Calculated properties

We ran r2SCAN+U on ZnFe2O4 (P2_1/m, #11) and found that its volume is 13.2 Å^3/atom. In experiments on ZnFe2O4 (Fd-3m), the volume is 10.74 Å³/atom (diffraction).